{"compound": "CaO3Zn2", "space_group": "P3m1", "method": "rigid-ion Morse (force field)", "volume [Å³/atom]": 13.7}
{"compound": "ordered Ge1.5Si1.5N4", "space_group": "C2", "method": "PET-OMAD-S (machine-learned potential)", "bulk modulus [GPa]": 221}
{"compound": "RbLuSe2", "space_group": "R-3m", "system": "+6.75% shear strain between [11-20] and [1-100]", "method": "SevenNet-0 (machine-learned potential)", "lowest optical phonon at the zone centre (negative if imaginary) [cm⁻¹]": 54.80}
{"compound": "AuPt7", "space_group": "Fm-3m", "method": "PET-OMAD-S (machine-learned potential)", "bulk modulus [GPa]": 245}
{"compound": "CoTiF6", "space_group": "Fm-3m", "system": "-1.5% biaxial strain in the (001) plane", "method": "HSE06 hybrid DFT", "remark": "not the ground state", "calculated band gap [eV]": 3.11}
{"compound": "CuZr", "space_group": "Cm", "method": "PET-OMat-S (machine-learned potential)", "volume [Å³/atom]": 17.5}
{"compound": "HfNbO8Ti2", "space_group": "Pmmm", "method": "MACE-MPA-0 (machine-learned potential)", "remark": "without LO-TO splitting", "top optical phonon [cm-1]": 740}
{"compound": "LiSbSe2", "space_group": "Cm", "method": "DFT (PBEsol)", "remark": "without LO-TO splitting", "top optical phonon [cm-1]": 210}
{"compound": "HfLi2PbSe4", "space_group": "Pmm2", "system": "at 3 GPa", "method": "GW (G0W0 from PBE)", "calculated band gap [eV]": 0.73}
{"compound": "ordered HgS0.5Te0.5", "space_group": "P3m1", "system": "uniaxially strained by +1% along [0001]", "method": "DFT (PBEsol)", "remark": "without LO-TO splitting", "top optical phonon [cm-1]": 237}
{"compound": "O2Si", "space_group": "Pccn", "system": "+3% isotropic strain within the (100) plane", "method": "PET-OMAD-S+D3(BJ) (machine-learned potential)", "energy relative to the unstrained cell [meV/atom]": 14.59, "mean in-plane stress, positive in tension [GPa]": 5.759}
{"compound": "Ga2AlSb3", "space_group": "P3m1", "method": "r2SCAN meta-GGA", "volume [Å³/atom]": 29.0}
{"compound": "Sb2SeTe2", "space_group": "R3m", "system": "-0.8% isotropic strain within the (0001) plane", "method": "PBE+D4", "volume [Å³/atom]": 29.7, "measured": "unstrained Sb2SeTe2 (R-3m): volume = 30.32 Å³/atom (302 K, diffraction)"}
{"compound": "ordered CdS0.5Se0.5", "space_group": "R3m", "system": "at 3 GPa", "method": "Stillinger-Weber (force field)", "volume [Å³/atom]": 25.0}
{"compound": "ordered In0.75Ga0.25N", "space_group": "P63mc", "method": "DFT (PBE)", "density [g/cm³]": 6.582, "mean distance to the nearest neighbour [Å]": 2.047, "lattice constant a [Å]": 6.966, "lattice constant c [Å]": 5.645, "shortest distance from Ga to another atom [Å]": 1.967}
{"compound": "ordered Cd0.5Zn0.5S0.5Se0.5", "space_group": "P3m1", "system": "lattice parameters set to HgZnSSe values", "method": "MACE-MPA-0 (machine-learned potential)", "remark": "without LO-TO splitting", "top optical phonon [cm-1]": 252}
{"compound": "cubic BaO3Ti", "system": "-3% isotropic strain within the (110) plane", "method": "rigid-ion Morse (force field)", "volume [Å³/atom]": 12.3, "measured": "unstrained BaO3Ti (Pm-3m): volume = 12.87 Å³/atom (diffraction)"}
{"compound": "Mo3Ir", "space_group": "Pm-3n", "system": "+2.4% biaxial strain in the (001) plane", "method": "DFT (PBEsol)", "density [g/cm³]": 12.80, "mean distance to the nearest neighbour [Å]": 2.552, "shortest distance from Mo to its first shell of neighbours [Å]": 2.433, "longest distance from Mo to its first shell of neighbours [Å]": 3.082, "strain normal to the (001) plane [%]": -1.516}
{"compound": "Mg6Se7Zn", "space_group": "R-3m", "method": "DFT (PBEsol)", "hole mass (harmonic mean over directions) [m_e]": 0.653}
{"compound": "B2CoFe", "space_group": "I-4m2", "system": "uniaxially strained by +1% along [100]", "method": "DFT (PBEsol)", "net moment [μB/atom]": 0.38}
{"compound": "O4TiV", "space_group": "P21/c", "system": "uniaxially strained by -2.4% along [100]", "method": "PET-OMat-S (machine-learned potential)", "volume [Å³/atom]": 10.4}
{"compound": "PbTe3Tl4", "space_group": "I4/mcm", "system": "+2.25% isotropic strain within the (001) plane", "method": "r2SCAN meta-GGA", "strain normal to the (001) plane [%]": -1.759}
{"compound": "ordered W0.25Mo0.75Te2", "space_group": "Imm2", "system": "+2% isotropic strain within the (010) plane", "method": "rev-vdW-DF2", "calculated smallest direct gap [eV]": 0.838}
{"compound": "Ag5S4Sb", "space_group": "Cmc21", "system": "+2% isotropic strain within the (010) plane", "method": "DFT (PBEsol)", "mean electron mass [m_e]": 0.16}
{"compound": "BiNbO6Pb2", "space_group": "P4/mmm", "system": "at 4 GPa", "method": "MACE-MPA-0 (machine-learned potential)", "volume [Å³/atom]": 15.2}
{"compound": "CdIn2Sb4Sn", "space_group": "Cm", "method": "DFT (PBEsol)", "density [g/cm³]": 5.701, "mean distance to the nearest neighbour [Å]": 2.802, "lattice constant a [Å]": 15.25, "lattice constant b [Å]": 4.608, "lattice constant c [Å]": 7.974, "β of the conventional cell [°]": 99.86}
{"compound": "CInNbS", "space_group": "R3m", "method": "DFT (PBEsol)", "energy of formation [eV/atom]": -0.19}
{"compound": "CrN", "space_group": "Fm-3m", "system": "lattice parameters set to NbN values", "method": "LAK", "density of states within about 0.2 eV of the Fermi level [states/eV per atom]": 0.047, "spin polarisation near the Fermi level [%]": 90.46, "largest spin moment on one atom [μB]": 2.976, "measured": "unstrained CrN (Fm-3m): ordered moment = 2.4 μB (for Cr, in the orthorhombic phase below the Néel point, by neutron diffraction)"}
{"compound": "ordered Mg0.25Hg0.75S", "space_group": "Pm", "method": "PBE+D3(BJ)", "calculated band gap [eV]": 0.25}
{"compound": "AlGa2N3", "space_group": "Cc", "system": "-3% biaxial (001) strain at constant perpendicular cell length", "method": "DFT (PBE)", "hole mass (harmonic mean over directions) [m_e]": 0.510, "energy relative to the unstrained cell [meV/atom]": 31.84, "mean in-plane stress, positive in tension [GPa]": -15.77}
{"compound": "SnCSi2O8", "space_group": "P3m1", "method": "HSE06@PBE", "calculated smallest direct gap [eV]": 4.689}
{"compound": "MnWB2", "space_group": "Amm2", "method": "revPBE", "density of states within about 0.2 eV of the Fermi level [states/eV per atom]": 0.408, "mean Fermi velocity [10⁵ m/s]": 4.210, "spin polarisation near the Fermi level [%]": -9.57, "largest spin moment on one atom [μB]": 1.965}